compound & space group & case & method & remark & theoretical energy band gap [eV] & lab value \\
\hline
Cd2As2O7 & P-1 & - & HSE & - & 3.60 & - \\
KU2Se6 & Immm & - & HSE & - & 0.00 & - \\
DyAgSe2 & R-3m & - & HSE & doubtful: the run may have ended in a false, metastable or unconverged electronic or spin state & 0.00 & - \\
YLuH2O2S2 & Pm & - & LDA & - & 2.46 & - \\
SeS (selenium monosulfide) & P1 & - & r²SCAN+D3(BJ) & doubtful: it relaxed to a cell whose proportions differ from the given one's by over 8% & 1.64 & - \\
O3-NaScO2 & - & - & HSE & doubtful: two programs disagree under PBEsol & 5.84 & - \\
Sn2Pt3S5Se5 & P3m1 & - & HSE06+D3 & - & 0.83 & - \\
CSe2 (carbon diselenide) & Cmce & under an applied pressure of 2 GPa & rVV10 & - & 1.22 & - \\
LaCe2Sn3Bi6 & C2/m & +3% strain applied along the [010] axis & GAM & - & 0.00 & - \\
Cd2SnSe3S & Cm & +3.6% strain applied along the [001] axis & HSE & - & 2.12 & - \\
Sr4CaZn & P4/mmm & (001)-plane biaxial strain: -3.6% & r²SCAN+SOC & - & 0.00 & - \\
ZrIrSi & P21/m & - & HISS & - & 0.00 & ZrIrSi (C37 (Co2Si type), Pnma): band gap 0 eV (a metal, no gap) \\
Cd3GeO4 & P1 & in the unit cell of Hg3GeO4 & MS2 & - & 1.43 & - \\
Pt2AgAuGa4 & Pm & (010)-plane biaxial strain: +2%, cell clamped out of plane & HSE & - & 0.00 & - \\
ZrPtGe & Pnma & - & HSE & - & 0.00 & - \\
SbPTe2S4 & P1 & on the lattice of AsPTe2S4 & GGA-PBEsol & - & 0.65 & - \\
Ag2BaNb2O7 & I4/mmm & - & TPSS & - & 1.24 & - \\
ordered Ba0.25Ca0.75S & Cmmm & - & WC & - & 2.08 & - \\
CuAl & Pm-3m & - & GGA-PBEsol & - & 0.00 & CuAl (C2/m): band gap 0 eV (metallic, no gap) \\
Ni8Sb2P & C2/m & on the lattice of Ni8As2P & r²SCAN & - & 0.00 & - \\
Tl2VSCl5 & I4mm & - & LDA & doubtful: the result may owe much to the strain of another method's geometry & 0.61 & - \\
ordered InP0.2As0.8 & I4/mmm & - & HSE & - & 0.00 & - \\
NiPtBi3 & P21/m & under an applied pressure of 6 GPa & r²SCAN+rVV10 & - & 0.00 & - \\
ordered GeS0.8Se1.2 & P3m1 & - & r²SCAN+D3(BJ) & doubtful: the gap is so narrow that the bands may be crossed or inverted & 0.03 & - \\
Nb3Al (triniobium aluminide) & P4/mmm & - & WC & - & 0.00 & Nb3Al (Pm-3n): band gap 0 eV (a metal, no gap) \\
ordered BCl1.5I1.5 & P-6 & under an applied pressure of 1 GPa & evGW0@PBEsol & - & 4.77 & - \\
ZnCu7 & Fm-3m & - & GGA-PBEsol & - & 0.00 & - \\
CdZrSi2O7 & C2 & - & GW (G₀W₀@HSE06) & - & 6.39 & - \\
SnAs4Se7 & P-3m1 & -1.2% strain applied along the [11-20] axis & HSE & - & 0.49 & - \\
YRu4Si6 & I-42m & - & HSE & - & 0.00 & - \\
CsMg3CdAs3 & Pmm2 & - & HSE & - & 1.72 & - \\
RuO4 & C2/c & +1% biaxial strain in the (001) plane & GW (G₀W₀@PBEsol) & - & 4.81 & - \\